Calculated properties

Calculations on Rb4GaVF12 (space group P-3m1) with PBEsol (remark: doubtful) yield a direction-averaged hole mass mh (harmonic mean) of 6.411 m_0.
Calculations on Ge3Sn3N8 (space group P-6) (-2.4% biaxial strain in the (0001) plane) with PBE yield a strain energy per atom of 12.41 meV/atom and an average in-plane stress (tensile positive) of -5.509 GPa.
With PBEsol, we obtain for CaCdZnO3 (space group No. 156) (-3% biaxial strain in the (0001) plane) a strain energy per atom of 11.25 meV/atom and an average in-plane stress (tensile positive) of -3.951 GPa.
Calculations on Cu2ScGaO4 (space group P-3m1) with PBE yield a stiffness matrix element C33 of 397.7 GPa, a stiffness matrix element C44 of 25.34 GPa, a Poisson's ratio from the Hill-averaged bulk and shear moduli of 0.341, an isotropic aggregate VP of 6.300 km/s, a speed of sound (shear waves, polycrystal) of 3.098 km/s and a Debye temperature from elastic wave velocities of 449.6 K.
Calculations on Pb2CGe (space group P3m1) (at 8 GPa) with LDA yield an average volume per atom of 21 Å³ per atom.
With WC, we obtain for ordered NiGe0.5Si0.5 (space group No. 31) (-1.5% biaxial strain in the (001) plane) a theoretical VBM–CBM gap of 0.0 eV.
With PBE+D3(BJ), we obtain for GeSi4C7 (space group No. 174) (+0.75% shear strain between [11-20] and [1-100]) a strain energy per atom of 0.414 meV/atom and a τ of 1.361 GPa.
With PBEsol, we obtain for Cs2HgCl4 (space group No. 4) a theoretical Eg^dir of 2.934 eV.
Calculations on HfSeTe (space group No. 156) with LDA yield a N(E) within ~0.2 eV of EF of 0.250 states/eV per atom and a mean Fermi velocity ⟨vF⟩ of 4.700 10⁵ m/s.
With PBEsol, we obtain for ordered W0.5Mo0.5O3 (space group No. 51) (remark: doubtful: the gap is so narrow that the bands may be inverted) an electron band mass of 0.21 m_0.
As measured, MnFe2Al (Fm-3m) has a saturation moment per atom of 0.3425 μB (2 K, spontaneous magnetization). Calculations on MnFe2Al (space group No. 166) with revPBE yield a magnetization M of 0.0 μB/atom.
With PBE, we obtain for ZrMoSi4 (space group No. 3) (-0.8% uniaxial strain along [001]) a N(E) within ~0.4 eV of EF of 0.316 states/eV per atom, a strain energy per atom of 0.789 meV/atom and an axial stress under uniaxial loading (tensile positive) of -2.042 GPa.